According to rev-vdW-DF2, GeTe in F-43m has a cell volume per atom of 37.9 Å3/atom. As measured, GeTe (Fm-3m) has a volume of 27.27 Å³/atom (diffraction).

At the PET-OMAD-S (machine-learned potential) level, CrN (chromium(III) nitride) in P6̄m2 (-2.4% equibiaxial strain in (112̄0)) shows a cell volume per atom of 7.6 Å3/atom. Experimentally, unstrained CrN (Fm-3m) has a volume of 8.92 Å³/atom (diffraction).

According to GFN1-xTB (tight binding), MoRu₁₁ intermetallic in R32 (+1% strain applied along the [11̄00] axis) has a cell volume per atom of 14.6 Å3/atom.

At the DFT (PBE) level, BiTe (bismuth monotelluride) in R3̄m (-1% equibiaxial strain in (0001)) shows a cell volume per atom of 33.6 Å3/atom. In the lab, unstrained BiTe (P-3m1) shows a volume of 33.89 Å³/atom (diffraction).